Computed values

1. NaCl-type thallium monoiodide(001) slab, film 10.7 angstroms in thickness: DFT (LDA) theoretical min. direct gap 2.268 eV [lab value: bulk TlI (Cmcm): band gap = 2.8 eV]
2. Ta2O5 (ditantalum pentoxide) (Cmmm): HSE06@PBE theoretical min. direct gap 4.562 eV [lab value: Ta2O5 (Amm2): band gap = 4.0 eV (powder, diffuse reflectance)]
3. YPtSb (F-43m): DFT-HSE06 theoretical min. direct gap 1.032 eV [lab value: band gap = 0.16 eV (high-temperature resistivity)]
4. c-boron monophosphide(110) slab, film 9.6 angstroms in thickness: PBEsol+D3(BJ) theoretical min. direct gap 1.447 eV [lab value: BP (F-43m): smallest direct gap = 4.25 eV (film, photo- and electroreflectance)]
5. diamond cubic Si (Fd-3m), (110) surface, 7.7 Å film, hydrogen-capped: DFT-HSE06 theoretical min. direct gap 1.889 eV [lab value: bulk Si (crystalline silicon, Fd-3m): smallest direct gap = 3.35 eV (E0' transition)]
6. perovskite MgGeO3 (Pnma), (001) surface, 9.9 Å film: HSE06@PBE theoretical min. direct gap 3.602 eV [lab value: bulk MgGeO3 (Pbca): optical gap = 5.68 eV (polycrystal, 295 K, diffuse reflectance)]
7. NaZnP(100) slab (P4/nmm), film 6.0 angstroms in thickness: PBE+D3(BJ) theoretical min. direct gap 0.466 eV
8. AuAlSe2 (Pmn21): HSE06@PBE theoretical min. direct gap 1.010 eV